Simulation summary

1. monoclinic SrN<sub>6</sub> [P2<sub>1</sub>/m]: PBEsol frequency of the lowest Γ-point optical mode (negative values denote imaginary frequencies) 60.66 cm⁻¹, relative permittivity ε<sub>r</sub> (electronic contribution, averaged over directions) 3.138, static refractive index n(0) averaged over directions 1.772
2. orthorhombic Mn<sub>5</sub>CuGe<sub>2</sub> [Amm2], -2% uniaxial strain along [010]: PBEsol+DMFT maximum dynamically screened moment of a d shell in the paramagnetic state 3.120 Bohr magnetons, highest instantaneous on-site magnetic moment of the d electrons 3.379 Bohr magnetons
3. trigonal Co<sub>6</sub>NiTa<sub>2</sub>Si<sub>2</sub> [P3m1]: r2SCAN D(E) averaged from about 0.4 eV below to about 0.4 eV above E<sub>F</sub> 0.825 states/eV per atom
4. tetragonal Cd<sub>4</sub>SnS<sub>5</sub> [I4/mmm]: MACE-MPA-0 (machine-learned potential) volume per atom 21.6 Å^3/atom
5. Pu2C3-type Y<sub>2</sub>C<sub>3</sub>, -3% uniaxial strain along [110], other dimensions held: PBEsol D(E) averaged from about 0.4 eV below to about 0.4 eV above E<sub>F</sub> 0.335 states/eV per atom, strain energy per atom 9.755 meV/atom, uniaxial stress (tension positive) -7.041 GPa
6. YbBiO2 [R-3m]: MACE-MPA-0 (machine-learned potential) (remark: without LO-TO splitting) highest optical phonon frequency at Γ 557 cm⁻¹
7. trigonal VSn<sub>2</sub>Pt<sub>2</sub>S<sub>10</sub> [P-3m1]: r2SCAN+D3(BJ) net magnetic moment μ 0.07 μ_B/atom
8. orthorhombic NiCo<sub>3</sub>Si<sub>8</sub> [Cmmm], -0.8% biaxial strain in the (001) plane: r2SCAN volume per atom 12.4 Å^3/atom
9. tetragonal Nb<sub>5</sub>Ge<sub>3</sub>, +0.5% biaxial strain in the (100) plane: PBEsol D(E) averaged from about 0.4 eV below to about 0.4 eV above E<sub>F</sub> 0.452 states/eV per atom, strain energy per atom 1.008 meV/atom, mean in-plane stress σ<sub>∥</sub> (positive = tensile) 1.951 GPa
10. tetragonal ZrPt<sub>4</sub>Au<sub>4</sub> [I4/mmm]: PET-OMat-S (machine-learned potential) (remark: without LO-TO splitting) highest optical phonon frequency at Γ 183 cm⁻¹
11. tetragonal SrLiSeF [P4/nmm]: WC volume per atom 18.7 Å^3/atom
12. tetragonal Cu<sub>5</sub>Pd [P4/mmm]: LDA D(E) averaged from about 0.2 eV below to about 0.2 eV above E<sub>F</sub> 0.331 states/eV per atom
13. Ag2Fe3Ge [R-3m]: WC (remark: not the ground state) D(E) averaged from about 0.2 eV below to about 0.2 eV above E<sub>F</sub> 0.963 states/eV per atom, near-E<sub>F</sub> spin polarization -54.07 %, maximum local spin moment 2.343 Bohr magnetons
14. tetragonal Hf<sub>2</sub>VSi<sub>2</sub> [P4/mbm]: r2SCAN volume per atom 16.3 Å^3/atom
15. VOCl, sheet, +2.4% biaxial strain in its plane: WC calculated band gap 0.00 eV
16. trigonal Mo<sub>2</sub>Ta<sub>2</sub>S<sub>3</sub>Te<sub>5</sub> [P3m1], on the lattice of Mo2V2S3Te5: r2SCAN+rVV10 mean nearest-neighbor separation 2.598 Å
17. ZrTi2VC4 [C2/m], -1.2% biaxial strain in the (001) plane: LDA volume per atom 10.0 Å^3/atom
18. FeMn [R-3m]: r2SCAN (remark: not the ground state; doubtful) calculated band gap 0.00 eV
19. SrCa4Ag5 [P4/mmm], -0.5% biaxial strain in the (001) plane: r2SCAN D(E) averaged from about 0.2 eV below to about 0.2 eV above E<sub>F</sub> 0.682 states/eV per atom, strain energy per atom 0.322 meV/atom, mean in-plane stress σ<sub>∥</sub> (positive = tensile) -0.386 GPa
20. hexagonal TiCrP [P-62m], +0.8% biaxial strain in the (0001) plane: HSEsol volume per atom 12.2 Å^3/atom; vs experiment: unstrained TiCrP (P-62m): volume = 12.96 Å³/atom (diffraction)
21. tetragonal Sr<sub>2</sub>RhCoSi<sub>2</sub> [P-4m2]: revTPSS D(E) averaged from about 0.2 eV below to about 0.2 eV above E<sub>F</sub> 0.511 states/eV per atom
22. tetragonal HfRhPdZn [I-4m2]: OFR2 D(E) averaged from about 0.2 eV below to about 0.2 eV above E<sub>F</sub> 0.310 states/eV per atom, avg. Fermi velocity v<sub>F</sub> 6.555 10⁵ m/s
23. trigonal Cs<sub>6</sub>OSe<sub>2</sub> [P-3m1], at 1.5 GPa: WC calculated direct gap E<sub>g</sub>,dir 2.092 eV
24. tetragonal ordered PdS<sub>0.5</sub>Se<sub>0.5</sub> [P-4m2]: PBEsol K<sub>0</sub> 103 GPa